First-principles data

crystal & space group & case & method & remark & result & observed \\
\hline
Mg2KAlTe4 & I-42m & - & HSE06 & - & average volume per atom 35 Å³/atom & - \\
Sc8SnGe3N2 & Amm2 & - & HSE06 & - & N(E) within ~0.4 eV of E_F 0.573 states/eV per atom & - \\
WNi2 & C2/m & - & r2SCAN+rVV10 & - & formation energy from the elements 0.1 eV per atom & - \\
ordered Ta0.8Nb0.2W & P4/mmm & - & PBEsol & without LO-TO splitting & ω_max(Γ) 245 cm⁻¹ & - \\
Pt3Al4 & R-3m & on the lattice of Rh3Al4 & MS-PBEl & - & N(E) within ~0.2 eV of E_F 0.333 states/eV per atom & - \\
Ba3Al2O6 & I4/mmm & - & rMGGAC & - & electron effective mass m* 1.04 m₀ & - \\
double perovskite barium nickel tungstate & - & - & PBEsol+U & - & average volume per atom 13 Å³/atom & volume 13.12 Å³/atom (diffraction) \\
AlBN2 & P-6m2 & - & rev-vdW-DF2 & - & average volume per atom 12 Å³/atom & - \\